r²SCAN+rVV10 predicts that Sc2Ge2Se2S3 in P3m1 (-1% biaxial strain parallel to (0001)) has an E_strained − E_unstrained of 1.820 meV/atom and a mean biaxial stress (tension positive) of -1.364 GPa. GGA-PBE predicts that SnIn3 in Cmmm (+0.75% biaxial strain parallel to (010)) has an electronic density of states near the Fermi level (within about 0.2 eV) of 0.473 states/eV per atom, a mean Fermi speed of 9.588 10⁵ m/s, an E_strained − E_unstrained of 0.637 meV/atom and a mean biaxial stress (tension positive) of 0.483 GPa. DFT-LDA gives NiPt7Ge2Si6 in Pm (+0.8% uniaxial strain parallel to [100]) a mean atomic volume of 14.7 A^3/atom. rev-vdW-DF2 predicts that rock salt CdS in Fm-3m (remark: doubtful; without LO-TO splitting) has an ω_max(Γ) of 136 cm-1. In the lab, CdS (F-43m) shows a highest zone-centre phonon of 246 cm⁻¹ (film, 4.1 nm, 100 K, in situ resonant Raman). PBE0 gives Mg2Ge3O8 in P6_3mc a calculated direct band gap of 5.126 eV. PET-OMAD-S (machine-learned potential) predicts that Ga5In3Sb8 in Pm has a lowest optical phonon frequency at Γ (imaginary shown as negative) of 27.45 cm-1. PET-OMat-S+D3(BJ) (machine-learned potential) gives wurtzite CdTe in P6_3mc a mean atomic volume of 34.7 A^3/atom. As measured, CdTe (F-43m) has a volume of 34.01 Å³/atom (diffraction). r2SCAN meta-GGA gives wolframite-type NbScO4 (+2% biaxial strain parallel to (001)) a lattice constant a of 4.925 angstrom, a unit-cell parameter b of 5.808 angstrom, a c-axis length of 5.014 angstrom, a density of 4.675 g cm⁻³, a mean nearest-neighbor separation of 1.949 angstrom and a longest O bond length in the first coordination shell of 2.248 angstrom. GFN1-xTB (tight binding) predicts that InN in F-43m has a mean atomic volume of 17.4 A^3/atom. Experiment gives InN (P63mc) a volume of 15.39 Å³/atom (diffraction). rev-vdW-DF2 predicts that HfSSe in P3m1 (-3.6% biaxial strain in the (0001) plane) (remark: without LO-TO splitting) has an ω_max(Γ) of 318 cm-1. PET-OMAD-S (machine-learned potential) predicts that Hf3Si3N8 in R3 has a polycrystalline shear modulus in the Voigt-Reuss-Hill approximation of 73.19 GPa, an aggregate Young's modulus Y (VRH) of 190.3 GPa, an elastic tensor component C11 of 225.6 GPa, an elastic tensor component C12 of 112.2 GPa, an elastic tensor component C13 of 99.93 GPa and an elastic tensor component C33 of 377.6 GPa. GLLB-SC gives Mg4GeSiO8 in P3m1 (-0.8% uniaxial strain along [0001]) a directionally averaged hole effective mass (harmonic mean) of 5.247 mₑ. PET-MAD-S 1.6 (machine-learned potential) gives Sn5S4Se in Immm (+2% biaxial strain in (001), no Poisson relaxation) an E_strained − E_unstrained of 7.500 meV/atom and a mean biaxial stress (tension positive) of 2.279 GPa. rVV10 gives GaAsP2S6 in R3 a lowest optical phonon frequency at Γ (imaginary shown as negative) of 35.23 cm-1. GGA-PBEsol predicts that FeRuSi2 in P4/mmm (at a pressure of 6 GPa) has an electronic density of states near the Fermi level (within about 0.2 eV) of 0.284 states/eV per atom and a mean Fermi speed of 2.905 10⁵ m/s. PBE+D3(BJ) predicts that Sn3HfS8 in C2/m (+1% biaxial strain parallel to (100)) has a directionally averaged hole effective mass (harmonic mean) of 0.508 mₑ, an E_strained − E_unstrained of 1.933 meV/atom and a mean biaxial stress (tension positive) of 1.412 GPa.